First-principles data

| Formula | Space group | System | measured | Theory | Remark | Result |
|---|---|---|---|---|---|---|
| CdZn₃O₄ | No. 6 | -1.5% biaxial strain in the (001) plane, indexed on the ordered cell | CdZn3O4 (alloy, P63mc): band gap = 2.46 eV (film, near-band-edge luminescence) | DFT (r2SCAN) | - | computed widest gap near the Fermi level 0.767 eV; computed gap between filled and empty levels 0.767 eV |
| InGaP₂ (11-20) surface | No. 156 | thickness t = 8.0 Å | - | PBEsol+D3 | - | ionization potential 5.41 eV |
| RuCuAl4 | I422 | - | - | DFT (PBEsol) | - | lattice constant a 5.945 Å; lattice constant c 5.113 Å |
| Bi₂AsSbSe₃Te₃ | - | free-standing 2D crystal | - | DFT (PBEsol) | - | mean electron mass 0.10 electron masses |
| CsK₃F₄ | No. 221 | - | - | DFT (PBEsol) | - | energy of formation -2.66 eV per atom |
| Bi₂FeAlO₆ | No. 146 | - | - | LAK | doubtful: it includes the strain energy of another functional's geometry | energy of formation -1.95 eV per atom |
| corundum-type In2O3 | R-3c | (10-11) surface, 4.6 Å film | In2O3 (Ia-3): ionisation energy = 8.15 eV | DFT (PBE) | - | ionization potential 5.87 eV |
| NbAs₂ | No. 139 | neutral As-on-Nb antisite defect (As_Nb), Nb-rich limit, 27-atom supercell | - | DFT (LDA) | doubtful: it includes the strain energy of another functional's geometry | defect formation energy 4.11 eV |
| alpha-YAl₃ (0001) surface | - | thickness t = 6.8 Å | - | DFT (r2SCAN) | doubtful: it includes the strain energy of another functional's geometry | surface energy 1.27 J/m² |
| SiO₂ | No. 198 | neutral O vacancy (V_O) (site 1 of 2), 24-atom host supercell | undoped SiO2 (amorphous, fused silica): band gap = 9.0 eV (298 K) | PBE+D3(BJ) | - | computed widest gap near the Fermi level 5.731 eV; computed gap between filled and empty levels 5.731 eV |
| Au₂Cu₅ (100) surface | No. 12 | thickness t = 13.1 Å | - | PET-OMat-S (machine-learned potential) | - | surface energy 1.22 J/m² |
| HfZrC₂ | No. 166 | - | - | DFT (PBEsol) | - | density of states within about 0.4 eV of the Fermi level 0.154 states/eV per atom |